Computed values

With spline MEAM (force field), we obtain for Mo ((001) in-plane biaxial strain of +1.6%) a strain energy per atom of 11.79 meV atom⁻¹ and an avg. in-plane stress (+ = tension) of 7.339 GPa.
With AM05, we obtain for H-phase Ti2AlN ((0001) in-plane biaxial strain of -2%) an average DOS within approximately ±0.2 eV of the Fermi level of 0.449 states/eV per atom, a strain energy per atom of 12.11 meV atom⁻¹ and an avg. in-plane stress (+ = tension) of -7.661 GPa.
Calculations on tetragonal Pb2SnSe3 (I4/mmm, No. 139) with MACE-MPA-0 (machine-learned potential) yield an atomic volume of 29.4 A^3/atom.
With PET-OMAD-S (machine-learned potential), we obtain for trigonal CaCd2P2 (P-3m1, No. 164) ((0001) in-plane biaxial strain of -1.2%) a lattice thermal conductivity at room temperature, averaged over x, y and z of 3.182 W/(m·K), a phonon thermal conductivity perpendicular to the c-axis at room temperature of 3.438 W/(m·K), a lattice thermal conductivity in the c direction at room temperature of 2.668 W/(m·K) and an isotropic average of the lattice thermal conductivity tensor at room temperature in the absence of isotopic disorder of 3.222 W/(m·K).
With DFT (PBEsol), we obtain for tetragonal MgCdS2 (P-4m2, No. 115) (remark: without LO-TO splitting) a top zone-centre optical mode of 341 cm-1.
Calculations on cubic CaF2 (Fm-3m, No. 225) with GW (G0W0@PBEsol) yield a computed energy band gap of 10.64 eV. Experimentally, it has a band gap of 12.0 eV (fluorite).
With DFT-LDA, we obtain for trigonal Pb2ZnSTe2 (P-3m1, No. 164) a bulk modulus of 60 GPa.
Calculations on cubic Mg3CdO4 (Pm-3m, No. 221) with PET-OMAD-S (machine-learned potential) yield an atomic volume of 10.6 A^3/atom.
Calculations on rock-salt MgS (Fm-3m, No. 225) (5 GPa) with DFT (PBEsol) yield a bulk modulus of 99 GPa. Experimentally, MgS (Fm-3m) has a bulk modulus of 78.9 GPa (powder, high-pressure equation of state).
With DFT (PBEsol), we obtain for cubic Na7LiSe4 (P-43m, No. 215) a ρ of 2.681 g/cm^3, a ⟨dNN⟩ of 2.869 angstrom, a unit-cell parameter a of 6.692 angstrom, a mean Li–neighbor distance (4 nearest neighbors) of 2.811 angstrom and a mean Na–neighbor distance (4 nearest neighbors) of 2.911 angstrom.
With DFT (r2SCAN), we obtain for Cu ((001) in-plane biaxial strain of -2.4%) a ρ(300 K) of 1.7 micro-ohm cm. Experiment gives unstrained Cu (Fm-3m) a resistivity of 1.72 μΩ cm (bulk).
With DFT (r2SCAN), we obtain for hexagonal CdCuP (P63/mmc, No. 194) a c-axis resistivity scaling figure of merit (ρ0λ) of 20.79 10⁻¹⁶ Ω m².